According to r2SCAN+D4, In3GaSb2As6 (P3m1) has a volume per atom of 28.3 A^3/atom. At the r2SCAN level, In2GaAlAs3P (Cm) shows a volume per atom of 24.8 A^3/atom. According to PBEsol, CsK3S2 (P-4m2) has a volume per atom of 35.8 A^3/atom. In experiments on YbAgSb (Pnma), the volume is 24.57 Å³/atom (diffraction). At the rMS-RPBEl level, YbAgSb (F-43m) shows a volume per atom of 25.3 A^3/atom. According to rev-vdW-DF2, Rb4Li2BiSb (Amm2) (+3% [001] uniaxial strain) has a volume per atom of 41.7 A^3/atom. At the PBEsol level, Hf2FeZn3 (R-3m) shows a volume per atom of 15.1 A^3/atom. According to SevenNet-l3i5+D3(BJ) (machine-learned potential), Sr4CaS5 (I4/mmm) has a volume per atom of 26.0 A^3/atom. According to LDA, RbK3Tl2I6 (C2) has a volume per atom of 40.6 A^3/atom. According to AM05, SrIr3Ga2 (P6/mmm) has a volume per atom of 17.4 A^3/atom. According to GFN1-xTB (tight binding), Ga5SbAs4 (I-4) has a volume per atom of 25.0 A^3/atom. At the optB86b-vdW level, Pt3Pd (Pm-3m) shows a volume per atom of 15.2 A^3/atom. According to SevenNet-l3i5 (machine-learned potential), Ti2NbMoN2 (P4mm) (remark: doubtful: it relaxed to a cell whose proportions differ from the given one's by over 8%) has a volume per atom of 12.3 A^3/atom. At the HSE06 level, LaMgNi2Ga2 (P-3m1) shows a volume per atom of 18.1 A^3/atom. According to r2SCAN, CaMgIn (P4/nmm) (at 4 GPa) has a volume per atom of 25.5 A^3/atom. At the HSE06 level, NiGeN2 (P63/mmc) shows a volume per atom of 10.1 A^3/atom. According to SevenNet-l3i5 (machine-learned potential), LuRu2Ga2B (P4/mmm) has a volume per atom of 15.5 A^3/atom. At the r2SCAN level, BaTiNb2O8 (P-3m1) (-3% [11-20] uniaxial strain) shows a volume per atom of 16.8 A^3/atom. At the HSE06 level, SrLaAg2Ge2 (P-3m1) shows a volume per atom of 24.9 A^3/atom. According to MACE-MPA-0 (machine-learned potential), lanthanum yttrium sulfide (LaYS3) (Cmcm) has a volume per atom of 24.6 A^3/atom. According to PBEsol, Zr2Fe2Sn (Cmmm) has a volume per atom of 17.3 A^3/atom. According to r2SCAN, Sr2LaNbO6 (C2/m) has a volume per atom of 15.2 A^3/atom. According to optB86b-vdW, Pb3STeSe (Cmcm) has a volume per atom of 30.0 A^3/atom. According to SevenNet-0 (machine-learned potential), CuAgGaBO4 (I-4) has a volume per atom of 10.8 A^3/atom. At the PET-OMat-S (machine-learned potential) level, V2Te (I4/mmm) shows a volume per atom of 16.3 A^3/atom. According to PBEsol, Ta3TiV2C6 (P3m1) has a volume per atom of 10.1 A^3/atom. When NaCl (Fm-3m) is measured, the volume is 22.43 Å³/atom (298 K, diffraction). At the HISS level, sodium chloride (NaCl) (P63/mmc) shows a volume per atom of 27.1 A^3/atom. At the r2SCAN+D3(BJ) level, lithium hafnium chloride (Li2HfCl6) (R-3) shows a volume per atom of 22.2 A^3/atom. According to HISS, BaMgCdGe2 (F222) has a volume per atom of 24.6 A^3/atom. According to r2SCAN0, MgCo3Mn6O16 (P3m1) (remark: not the ground state) has a volume per atom of 10.0 A^3/atom. At the r2SCAN+rVV10 level, BaPdBiO6 (P312) shows a volume per atom of 16.0 A^3/atom. At the SevenNet-0 (machine-learned potential) level, MoMnFeAl (P4mm) shows a volume per atom of 12.8 A^3/atom. According to PBEsol, Ag2In2SeS3 (Pm) has a volume per atom of 24.9 A^3/atom.